## NiTiF6 in Fm-3m
PET-OMat-S (machine-learned potential) results
average volume per atom: 14.8 Å^3/atom

## PbInLa in No. 109
AM05 results
electronic density of states near the Fermi level (within about 0.2 eV): 0.628 states/eV per atom

## ordered Ba0.5Sr0.5ZrO3 in No. 123, +0.8% uniaxial strain parallel to [001]
rigid-ion Morse (force field) results
average volume per atom: 14.7 Å^3/atom

## WNbS4, two-dimensional crystal, biaxially strained in plane by +1.6%
r2SCAN results
electronic density of states near the Fermi level (within about 0.2 eV): 0.370 states/eV per atom
strain-induced change in total energy: 8.338 meV per atom
average in-plane stress (tensile positive): 2.558 N/m

## SnTiBa2O6 in No. 38, +2.4% uniaxial strain parallel to [100]
PBEsol results
calculated E_gap: 2.05 eV

## Ti2WHfSi4 in No. 6
PBEsol results
min. Si–1NN distance: 2.395 angstrom
distance from silicon to the furthest atom in its first coordination sphere: 2.811 angstrom

## Ga2BP3 in No. 44, 20 GPa
PBEsol results
directional harmonic mean hole mass ⟨1/m_h*⟩⁻¹: 0.253 m0

## tin monophosphide in No. 187
PBE+D3 results
calculated E_gap: 0.00 eV

## NbTaO5 in No. 10, (001) plane strained biaxially by +2.4%, remaining dimensions unchanged
PBEsol results
electron band mass: 1.27 m0

## anatase TiO2 in I41/amd
PBE results
remark: without LO-TO splitting
ω_max(Γ): 601 cm^-1
lab value: highest zone-centre phonon = 639 cm⁻¹ (anatase, powder, Raman)

## Ca2HgB2O6 in R-3m
PBEsol results
electron band mass: 0.36 m0

## TiMoRu2 in P4/mmm
MACE-MPA-0 (machine-learned potential) results
average volume per atom: 14.5 Å^3/atom

## CdSn5O6 in Cm
MACE-MPA-0+D3(BJ) (machine-learned potential) results
remark: without LO-TO splitting
ω_max(Γ): 455 cm^-1

## Co2N3 in No. 164
PBEsol results
total magnetic moment per atom: 0.16 μ_B/atom

## NaLiFe2P2 in P4mm, -0.5% biaxial strain in the (001) plane
PBEsol results
calculated E_gap: 0.00 eV

## Ba2PCl in No. 166, +3% isotropic strain within the (10-10) plane
PBEsol results
lowest zone-centre optic mode frequency (negative when imaginary): 65.80 cm^-1

## ordered AlP0.25As0.75 in No. 25, (001) plane strained biaxially by -2.4%, remaining dimensions unchanged
PBEsol+D3(BJ) results
electron band mass: 0.29 m0

## InYSi2O7 in No. 5
PET-OMat-S (machine-learned potential) results
average volume per atom: 12.8 Å^3/atom

## α-sodium molybdate, +1% uniaxial strain parallel to [001]
LAK results
strain-induced change in total energy: 0.416 meV per atom
uniaxial normal stress (compression negative): 1.049 GPa

## ScInGa2O6 in R3, +1.5% biaxial strain in the (0001) plane
PBEsol results
lattice parameter a: 5.299 angstrom
lattice parameter c: 13.60 angstrom
ρ_calc: 5.952 g/cm³
average nearest-neighbor distance: 1.984 angstrom
min. O–1NN distance: 1.951 angstrom
distance from oxygen to the furthest atom in its first coordination sphere: 2.261 angstrom

## Al6MoO12 in R-3
PBEsol results
remark: doubtful
electron band mass: 6.18 m0

## Sn4Au2NiCo in No. 12, (001) plane strained biaxially by -4.5%, remaining dimensions unchanged
WC results
electronic density of states near the Fermi level (within about 0.2 eV): 0.446 states/eV per atom
strain-induced change in total energy: 75.71 meV per atom
avg. in-plane stress (+ = tension): -15.87 GPa

## ordered Hf0.75Zr0.25O2 in No. 115, -2% isotropic strain within the (100) plane
PBE results
average volume per atom: 11.0 Å^3/atom

## ordered Ba0.5Ca0.5VO3 in No. 123
PBEsol results
electronic density of states near the Fermi level (within about 0.2 eV): 0.324 states/eV per atom
spin polarisation of the electronic states near the Fermi level: 9.06 %